DFT results

| compound | symmetry | case | theory | remark | result | experiment |
|---|---|---|---|---|---|---|
| MoO3 | I4mm | - | HSE06 | - | computed smallest valence-to-conduction band separation at the same k-point 2.12 eV | MoO3 (orthorhombic alpha-MoO3, Pnma): smallest direct gap = 3.2 eV (nanostructure, diffuse reflectance spectroscopy) |
| InCsO | No. 12 | - | r2SCAN+rVV10 | - | volume per atom 27.0 Å³/atom | - |
| AlLiO2 | No. 42 | - | r2SCAN | - | enthalpy of formation -2.80 eV/atom | AlLiO2 (phase not stated): formation enthalpy = -1188.7 kJ/mol (298 K) |
| Ag2Ba | No. 191 | - | r2SCAN | - | magnetic moment per atom 0.00 μB/atom | - |
| florenskyite (FeTiP) | - | - | PBE | - | magnetic moment per atom 0.00 μB/atom | - |
| Ca5P8 | No. 12 | - | r2SCAN+rVV10 | - | volume per atom 22.3 Å³/atom | - |
| PdCs2I2Cl4 | No. 139 | - | r2SCAN | - | effective hole mass mh* along the direction of largest mass 1.745 m₀; VB1–VB2 splitting at the VBM 0.00 eV; largest effective mass of either carrier type along any direction 3.62 m₀; max(m*_DOS,e, m*_DOS,h) 5.29 m₀ | - |
| Pb2TeI2 | No. 164 | carriers: electrons | full matrix elements in PBEsol, on HSE06's bands | - | mobility of electrons from a full-matrix-element calculation 120 cm²/Vs | - |
| BePdAs | No. 129 | - | r2SCAN | - | magnetic moment per atom 0.00 μB/atom | - |
| Sc4NaSe5 | No. 160 | - | r2SCAN+rVV10 | - | magnetic moment per atom 0.00 μB/atom | - |
| In2TeSe | R3m | - | r2SCAN | - | mass per unit volume 5.31 g/cc; formation energy with respect to competing phases 20 meV per atom; cohesive energy 2.96 eV/atom | - |
| Pt3PdS4 | No. 65 | - | r2SCAN+rVV10 | - | effective hole mass mh* along the direction of largest mass 2.63 m₀; VB1–VB2 splitting at the VBM 0.05 eV; smallest vertical gap to the next band up among states near the conduction band edge 1.21 eV; smallest energy separation to the next band among states near the valence band maximum 0.01 eV; mean effective mass m* of the heavier charge carrier 0.91 m₀ | - |
| PtBaP | No. 198 | - | r2SCAN+rVV10 | - | magnetic moment per atom 0.00 μB/atom | - |
| Li3PS4 | No. 121 | - | time-dependent LDA | - | TDDFT principal electron energy-loss peak position 18.5 eV | - |
| Sn3SeS2 | No. 40 | - | r2SCAN | without LO-TO splitting | ω_max(Γ) 250 1/cm | - |
| Tl2Y2N | No. 164 | - | r2SCAN+rVV10 | - | computed band gap 0.00 eV | - |
| Be2MgAs2 | No. 164 | - | HSE06 | - | volume per atom 15.8 Å³/atom | - |
| Bi3Ir2NiZr3 | No. 44 | - | anisotropic Eliashberg theory in r2SCAN | - | Tc within anisotropic Migdal-Eliashberg theory at the r2SCAN level 0.2 K | - |
| Zr2CN | R-3m | - | PBEsol | - | PBEsol temperature derivative of pressure at constant volume and 300 K 4.45 MPa/K | - |
| RbCaF3 | Pm-3m | - | G0W0 with the Bethe-Salpeter equation (from r2SCAN) | - | lowest zero-momentum exciton energy EX (G0W0/BSE) 9.91 eV; computed exciton binding energy included in the optical gap 1.34 eV | - |
| RbS3 | C2 | - | r2SCAN | - | electronic dielectric permittivity εel (r2SCAN meta-GGA) 3.83 | - |
| BiSbS2I2 | No. 26 | - | r2SCAN, of the electrons alone | - | n_max − n_min 0.800; n 2.978 | - |
| gamma-InSe | - | - | r2SCAN+rVV10 | - | electron effective mass for density of states calculations 0.12 m₀; electron effective mass in the lightest direction 0.09 m₀; m*e along the heaviest axis 0.15 m₀; energy separation to the next conduction band at the CBM 1.74 eV; hole DOS mass 0.67 m₀; minimum eigenvalue of the hole effective-mass tensor 0.11 m₀ | electron mass = 0.138 m_e (gamma polytype, rhombohedral, in the basal plane, cyclotron mass measurement), hole mass = 0.73 m_e (3-layer polytype, in the basal plane, photoluminescence of acceptor levels) |
| CoNiBeSi | P4/nmm | - | r2SCAN | - | fully quasi-harmonic mean linear thermal expansivity at T = 300 K computed with r2SCAN 10.3 ×10⁻⁶ K⁻¹; absolute ratio of negative- to positive-Grüneisen mode contributions to thermal expansion at 300 K, calculated with r²SCAN 0.0 % | - |